Within PBEsol, ordered YSc0.5In0.5N2 in No. 166 is found to have a computed lowest direct bandgap of 1.421 eV.
Within PBEsol, strontium bromide in No. 225 (on the lattice of SrCl2) is found to have a computed lowest direct bandgap of 4.030 eV.
zinc-blende AlAs in F-43m (at 1 GPa) was studied in GW (G0W0@PBEsol), where its computed lowest direct bandgap equals 3.021 eV. Experimentally, AlAs (F-43m) at ambient pressure has a smallest direct gap of 3.0 eV (300 K).
Within LDA, zinc-blende silicon carbide (+3% biaxial strain in the (110) plane) is found to have a computed lowest direct bandgap of 4.044 eV. When unstrained SiC (3C, F-43m) is measured, the smallest direct gap is 5.8 eV (X5v-X1c critical point transition, assigned with band calculation, reflectivity).
BaF2 in Fm-3m (on the lattice of PbF2) was studied in HSE06@PBE, where its computed lowest direct bandgap equals 9.638 eV. As measured, unstrained BaF2 (Fm-3m) has a smallest direct gap of 11.0 eV (far-UV reflectance).
cadmium(II) chloride in No. 166 (+2.4% uniaxial strain along [11-20], other dimensions held) was studied in PBE+D3(BJ), where its computed lowest direct bandgap equals 3.511 eV. Experimentally, unstrained CdCl2 (R-3m) has a band gap of 6.4 eV (single crystal, near-normal-incidence reflectance).
Within PBEsol, Ruddlesden-Popper Ba2SnO4 in I4/mmm (at 1.5 GPa) is found to have a computed lowest direct bandgap of 3.232 eV.
Within PBEsol, GaBPSb in No. 156 (-4.5% uniaxial strain along [0001], other dimensions held) is found to have a computed lowest direct bandgap of 0.567 eV.
Within HSE06, ordered Mg0.75Zn0.25O in No. 123 is found to have a computed lowest direct bandgap of 5.308 eV.
B2AsSb in No. 160 was studied in HSE06@PBE, where its computed lowest direct bandgap equals 2.162 eV.
Within PBE, ordered Ga0.5Al0.5N in No. 160 is found to have a computed lowest direct bandgap of 2.431 eV.
fluorite-type strontium chloride in No. 225 was studied in SCAN, where its computed lowest direct bandgap equals 5.952 eV. Experimentally, it has a band gap of 7.5 eV.